Calculated properties

compound, symmetry, measured, method, remark, bulk modulus [GPa]
NbCo2Ti, Fm-3m, -, HSE03, -, 166
Al6FeMn3Ni2, Cmmm, -, DFT (PBEsol), -, 159
Ag2SSe3SiZn, P1, -, DFT (PBEsol), -, 48
MgPbSnTe3, Imm2, -, PET-OMAD-S (machine-learned potential), -, 41
Rb2InBiI6, R3, -, r2SCAN meta-GGA, -, 12
scheelite-type AsO4Y, -, "bulk modulus = 149 GPa (powder, 295 K, synchrotron XRD in a diamond-anvil cell)", DFT-LDA, -, 172
Al2Cu4HfZn, P4/mmm, -, DFT (PBEsol), -, 136
O6PRa2Y, Fm-3m, -, r2SCAN meta-GGA, -, 158
NaSSeTl, I212121, -, MACE-MPA-0 (machine-learned potential), doubtful: it relaxed to a cell whose proportions differ from the given one's by over 8%, 25
Hf3Ga5, Pmmm, -, PET-MAD-S 1.6 (machine-learned potential), -, 95
Pb3Si5, Cm, -, MACE-MPA-0 (machine-learned potential), -, 46
AuI2K, P63/mmc, -, HISS+SOC, -, 7
TaTiGe2Si2, C2, -, PET-OMAD-S (machine-learned potential), -, 149
Si5Sn, P2/m, -, DFT-LDA, -, 84
AuBa4Cu3, P-6m2, -, DFT (PBEsol), -, 19
InMo3, P4/mmm, -, PET-MAD-S 1.6 (machine-learned potential), doubtful: it relaxed to a cell whose proportions differ from the given one's by over 8%, 169
AgCu2, Fd-3m, -, DFT (PBEsol), -, 142
BeS4Zn3, I-42m, -, MACE-MPA-0 (machine-learned potential), -, 77
ClFH4Mg2Rb2, I4/mmm, -, DFT (PBEsol), -, 40
MoSiV2, P42/mmc, -, PET-OMAD-S (machine-learned potential), -, 210
filled β-cristobalite-type CsN2Ta, -, -, DFT (PBEsol), -, 109
PdPtZnZr, I-4m2, -, DFT (PBEsol), -, 181
VNi, P21/m, -, DFT (PBEsol), -, 226
In2Ru3W, P4/mmm, -, DFT (PBEsol), -, 214
NbWMo3, Cmcm, -, PET-OMat-S (machine-learned potential), -, 246
AsMg2O6Sb, R-3, -, DFT (PBEsol), -, 138
MgO, Cmc21, "MgO (periclase, Fm-3m): bulk modulus = 162.2 GPa", PET-OMAD-S (machine-learned potential), -, 115
GaSiSr, Pmmm, -, DFT (PBEsol), -, 58
Au2La4O, I4/mmm, -, HSE06 hybrid DFT, -, 70
GaSSbSe2, R3m, -, PET-OMat-S+D3(BJ) (machine-learned potential), -, 34
Pt5Zn, C2/m, -, DFT (PBEsol), -, 258
FeCu2Zn4, I4/mmm, -, PET-OMat-S (machine-learned potential), -, 89